We ran PBEsol on orthorhombic PtCs2Cl2Br2 (Pmm2) ((001) plane strained biaxially by -1%) (remark: without LO-TO splitting) and found that its highest-frequency Γ mode without LO–TO splitting is 314 1/cm. When cubic Hg-Sn compound Hg7Sn (Fm-3m) is calculated with HSE06 (remark: without LO-TO splitting), the highest-frequency Γ mode without LO–TO splitting is 85 1/cm. We ran PBEsol on beta-trigermanium tetranitride ((10-10) plane strained biaxially by -2%) (remark: without LO-TO splitting) and found that its highest-frequency Γ mode without LO–TO splitting is 920 1/cm. Measurements on unstrained Ge3N4 (Fd-3m) find a highest zone-centre phonon of 854 cm⁻¹ (polycrystal, Raman). When monoclinic Al2SSe2 (Cm) is calculated with SevenNet-0 (machine-learned potential) (remark: without LO-TO splitting), the highest-frequency Γ mode without LO–TO splitting is 390 1/cm.